InP₁₀N₁₇ (Cm, #8) by HSE06 -> V/N 12.5 A^3/atom
Bi₃Pb (P3̄m1, #164), no spin by r²SCAN+rVV10 -> V/N 33.7 A^3/atom
OsGe2 (P4/mmm) by PBEsol -> V/N 16.2 A^3/atom
TiAlGaO₅ (Amm2, #38) by r2SCAN -> V/N 10.6 A^3/atom
AgCu₇ (Fm3̄m, #225) by r2SCAN -> V/N 12.2 A^3/atom
Cu2FeAlO4 (P2/c) by r²SCAN+U -> V/N 10.7 A^3/atom
TlAuGeTe3 (Cmcm) by r2SCAN -> V/N 28.4 A^3/atom
InMg₂AgS₄ (Cmmm, #65) by HSE06 -> V/N 18.9 A^3/atom
WInO₄ (Cmmm, #65) by r²SCAN+U -> V/N 12.1 A^3/atom
Hf₄CN₃ (P4/mmm, #123) by r2SCAN -> V/N 11.8 A^3/atom
Ag₂KPS₄ (I4̄2m, #121) by revTPSS -> V/N 22.6 A^3/atom [observed: volume = 22.56 Å³/atom (diffraction)]
TaLi₃Te₄ (I4̄2m, #121) by r2SCAN -> V/N 32.3 A^3/atom
V2WO8 (P212121) by r²SCAN+U -> V/N 14.2 A^3/atom
Ag₄Sr₃Ba₃Te₁₄ (P3̄, #147) by r²SCAN+rVV10 -> V/N 33.4 A^3/atom
Nb₂Zr₃Ge₃ (P6₃/mcm, #193) by r2SCAN -> V/N 18.6 A^3/atom
PdCs₂ (Fm3̄m, #225) by PBEsol -> V/N 45.5 A^3/atom